Simulation summary

crystal & symmetry & system & functional & remark & volume [Å³ per atom] & lab value \\
\hline
hexagonal close-packed Zn & - & +2.4% strain applied along the [11$\bar{2}$0] axis & DFT (r2SCAN) & doubtful: the k-mesh, or the interpolation on it, may be too coarse & 14 & unstrained Zn (P63/mmc): volume = 15.21 Å³/atom (diffraction) \\
NiAl & P-6m2 & - & DFT (PBEsol) & - & 12 & NiAl (Pm-3m): volume = 11.96 Å³/atom (diffraction) \\